First-principles data

Ga₂HgSe₂ in R3̄m, rhombohedral | HSE06 | calculated energy gap 1.72 eV
MgBaO₂ in Pnma, orthorhombic | r2SCAN | calculated energy gap 3.49 eV
CaFe2O4-type Y₂SrO₄ | HSE06 | calculated energy gap 5.33 eV; vs measured: band gap 6.1 eV (vacuum-ultraviolet reflectance)
TiBa₄P₄ in P4̄3n, cubic | HSE06 | calculated energy gap 1.69 eV
AuCu3-type Tl₃Y | r2SCAN | calculated energy gap 0.00 eV; vs measured: band gap 0 eV (L1_2, a metal, no gap)
GaCrTeO6 in P42nm | HSE06 | calculated energy gap 3.54 eV
skutterudite Ir₂Sn₃Se₃ | DD-r²SCANH with spin-orbit coupling | calculated energy gap 1.10 eV
CrNi₁₆Sr₁₅O₄₈ in P1, triclinic | r²SCAN+U | calculated energy gap 1.14 eV
Rh₃La₄Si in Pmm2, orthorhombic | r2SCAN | calculated energy gap 0.00 eV
Rh₈BaK₇Rb₁₆Cl₄₈ in Cm, monoclinic | HSEsol | calculated energy gap 1.88 eV
Sn₂CaBa in Cmcm, orthorhombic | r2SCAN | calculated energy gap 0.00 eV
La₂B₄O₉ in P1̄, triclinic | HSE06 | calculated energy gap 6.89 eV